First-principles data

compound & space group & theory & volume [Å³/atom] & measured \\
\hline
TlZnInCl4 & P21/m & r²SCAN+rVV10 & 27.6 & - \\
chromium(IV) oxide (CrO₂) & C2/m & r²SCAN+U & 10.0 & CrO2 (P42/mnm): volume 9.50 Å³/atom (diffraction) \\
Sr₂RhCu₃Ga₄ & P4̄m2 & DFT-r2SCAN & 18.8 & - \\
C₄H₁₀Cl₂N₁₀Zn & C2/c & r²SCAN+rVV10 & 10.6 & volume 11.06 Å³/atom (120 K, diffraction) \\
La₂IrPt & P2₁/m & DFT-r2SCAN & 24.6 & - \\
CsNpNbO₆ & Imma & DFT-r2SCAN & 17.2 & - \\
MoCoRh2 & Cmcm & DFT-r2SCAN & 13.4 & - \\
CaNi₂O₄ & C2/m & r²SCAN+U & 11.2 & - \\
NaGd2WO6 & C2/m & r²SCAN+U & 13.3 & - \\
Mg4HfZn5 & P4/mmm & DFT-r2SCAN & 17.3 & - \\
C₅H₆N₄O₅ & P2₁/c & r²SCAN+rVV10 & 9.0 & volume 9.75 Å³/atom (296 K, diffraction) \\
AgZr₄Se₈ & R3̄m & r²SCAN+rVV10 & 25.4 & - \\
RbP₂Po & P2₁/m & r²SCAN+rVV10 & 31.1 & - \\
Nb4AuC3 & P63/mmc & DFT-r2SCAN & 13.1 & - \\
CaNi₂P₂ & P4/nmm & DFT-r2SCAN & 14.3 & - \\
CrCo5Pt6 & Immm & DFT-r2SCAN & 13.6 & - \\